First-principles data

| Compound | Symmetry | Case | experiment | Theory | Remark | Result |
|---|---|---|---|---|---|---|
| triclinic Al3Ga4As7 | P1 | lead on the aluminum site (site 2 of 2), 1 in 6 | - | DFT-PBEsol | doubtful: the moment doesn't fit the electron count, so bands are partly filled on this k-mesh | net spin moment of the cell 0.667 μB; largest spin moment on one atom 0.067 μB |
| rhombohedral Bi2PdSrO6 | R3 | tellurium on the bismuth site (site 2 of 2), 1 in 8 | - | DFT-PBEsol | doubtful | theoretical widest gap near the Fermi level 0.528 eV |
| tetragonal MgCs2Cl4 | I4/mmm | - | MgCs2Cl4 (Pnma): volume = 34.72 Å³/atom (diffraction) | revPBE0 | - | volume 33.6 Å³/atom |
| tetragonal Al2BP2As (100) surface | I-4m2 | 7.3 Å film | - | mBEEF | doubtful: it includes the strain energy of another functional's geometry | surface energy 0.80 J/m2 |
| tetragonal AgAu5 | P4/mmm | neutral gold vacancy (site 3 of 3), 24-atom cell | - | r2SCAN+SOC | - | density of states within about 0.4 eV of the Fermi level 0.298 states/eV per atom |
| hexagonal Ta2BP | P63/mmc | - | - | r2SCAN+SOC | doubtful: it includes the strain energy of another functional's geometry | energy of formation -0.93 eV/atom |
| orthorhombic Sn2In4Ag2Au3Cu | Fmm2 | - | - | DFT-r2SCAN | - | density 9.713 g/cm³; mean distance to the nearest neighbour 2.723 Å; lattice constant a 9.184 Å; lattice constant b 9.227 Å; lattice constant c 12.64 Å; mean distance from Au to its 8 nearest neighbours 2.827 Å |
| trigonal IrLiCs2Br6 (11-20) surface | P-3m1 | 11.2 Å film | - | TASK | - | electron affinity 3.28 eV |
| tetragonal ordered Hf0.4Zr0.6N | I4/mmm | - | - | DFT-HSE06 | - | density of states within about 0.4 eV of the Fermi level 0.274 states/eV per atom |
| tetragonal In2Zr9Mg | P4/mmm | - | - | DFT-r2SCAN | - | lattice constant a 4.472 Å; lattice constant c 13.40 Å |
| LaCuAuGe2 | I-4m2 | neutral Au-on-La antisite, 25-atom cell, from the pure elements | - | vdW-DF-cx | doubtful: it includes the strain energy of another functional's geometry | defect formation energy 4.91 eV |
| rhombohedral Nb3N2 (0001) surface | R-3c | 10.3 Å film | - | DFT-PBEsol | - | work function 4.81 eV |
| hexagonal Cu2Y2Te | P-6m2 | manganese on the copper site (site 2 of 2), 5.56% Mn | - | TASK | - | density of states within about 0.4 eV of the Fermi level 0.487 states/eV per atom; spin polarisation near the Fermi level -14.04 %; largest spin moment on one atom 4.010 μB |
| VHfS2Se2 | - | neutral hafnium vacancy in a sheet, 36-atom cell, from the pure elements | - | optPBE-vdW | doubtful: it includes the strain energy of another functional's geometry | defect formation energy 5.29 eV |
| tetragonal Zn2HgMg2Se5 | I-4m2 | phosphorus on the selenium site (next to 4 Mg), 1 in 25 | - | DFT-r2SCAN | - | theoretical widest gap near the Fermi level 1.396 eV; theoretical gap between filled and empty levels 0.000 eV |
| 6H-BaRuO3 | P63/mmc | La substituting for Ba (site 1 of 2), 1 in 6 | - | HISS | doubtful | density of states within about 0.4 eV of the Fermi level 0.173 states/eV per atom |